Calculated properties

FeGeSi (space group Ima2); SevenNet-0 (machine-learned potential); E_form: -0.2 eV per atom
Pt2AgCu4Al3 (space group Cm); PBEsol (remark: doubtful: it includes the strain energy of another functional's geometry); E_form: -0.3 eV per atom
Mo2Pt4NiSi5 (space group Pm); LAK (remark: doubtful: it includes the strain energy of another functional's geometry); E_form: -0.4 eV per atom
SnSi2CGe2 (space group Imm2); LDA; E_form: 0.2 eV per atom
NbAs2 (space group C2/m); SevenNet-0 (machine-learned potential); E_form: -0.5 eV per atom
HfSnS3Se (space group Cm); LDA; E_form: -1.0 eV per atom
CuSnO2 (space group P4mm), two-dimensional (2D) nanosheet, 1 layer thick; rev-vdW-DF2; E_form: -0.9 eV per atom
In3Ga2AlN6 (space group Cm); PBE (remark: doubtful: it includes the strain energy of another functional's geometry); E_form: -0.2 eV per atom
GeBi2Te4 (space group R-3m); optB88-vdW (remark: doubtful: it includes the strain energy of another functional's geometry); E_form: -0.2 eV per atom [expt.: formation enthalpy = -149.8 kJ/mol, or -0.2218 eV/atom (powder, 298 K, EMF of concentration cells)]
HfTiN2 (space group C2/m); PBE (remark: doubtful: it includes the strain energy of another functional's geometry); E_form: -1.8 eV per atom
NiBiP (space group Pca2_1); AM05 (remark: doubtful: it includes the strain energy of another functional's geometry); E_form: -0.1 eV per atom
Ba2SrSi6 (space group P-3m1); PET-OMat-S (machine-learned potential); E_form: -0.3 eV per atom
HfNb2CN2 (space group Immm); PBE (remark: doubtful: it includes the strain energy of another functional's geometry); E_form: -1.2 eV per atom
LuGaO3 (space group C2/m); PBEsol; E_form: -2.8 eV per atom
Hf3SSe2Te3 (space group Cm); PBE+D3(BJ); E_form: -1.1 eV per atom
CsCl-type CoSi (space group Pm-3m); PBE; E_form: -0.4 eV per atom [expt.: CoSi (P213): formation enthalpy = -100 kJ/mol (298 K)]
Sc2AlGaO6 (space group R3); PBEsol; E_form: -3.1 eV per atom
PdAg2ZnAl4 (space group Amm2); PET-OMAD-S (machine-learned potential); E_form: -0.2 eV per atom
CdMg3O4 (space group Amm2); PBE (remark: doubtful: it includes the strain energy of another functional's geometry); E_form: -2.2 eV per atom
Zr2Sn2S4TeSe3, two-dimensional (2D) nanosheet; PBEsol; E_form: -0.8 eV per atom
β-quartz GeO2; PBEsol; E_form: -1.6 eV per atom [expt.: GeO2 (phase not stated): formation enthalpy = -560.8 kJ/mol, or -1.937 eV/atom]
GeSb2Te4 (space group R3m); LAK (remark: doubtful: it includes the strain energy of another functional's geometry); E_form: 0.0 eV per atom [expt.: GeSb2Te4 (phase not stated): formation enthalpy = -92 kJ/mol]
Ga3As2Bi (space group I-4m2); MACE-MPA-0 (machine-learned potential); E_form: -0.2 eV per atom
Y4O4TeSe (space group Cmmm); MACE-MPA-0 (machine-learned potential); E_form: -3.1 eV per atom
LaY2H6F3 (space group R-3m); PBEsol; E_form: -1.7 eV per atom
Na3LiBr2Cl2 (space group Cmm2); PBE; E_form: -1.7 eV per atom
WMoTe4 (space group Pmn2_1); PET-OMat-S (machine-learned potential) (remark: doubtful: it includes the strain energy of another functional's geometry); E_form: -0.1 eV per atom
BeBr2 (space group Ibam); PBE+D3(BJ); E_form: -1.2 eV per atom [expt.: formation enthalpy = -88.4 kcal/mol (298 K)]
YSc3O6 (space group R3); SevenNet-0 (machine-learned potential); E_form: -3.5 eV per atom
PtPdCo2Ge4 (space group Pm); MACE-MPA-0 (machine-learned potential); E_form: -0.4 eV per atom
In5GaTe4Se2, two-dimensional (2D) nanosheet; PET-OMat-S (machine-learned potential); E_form: -0.4 eV per atom
TeMoO6 (space group P4mm); PBEsol; E_form: -1.4 eV per atom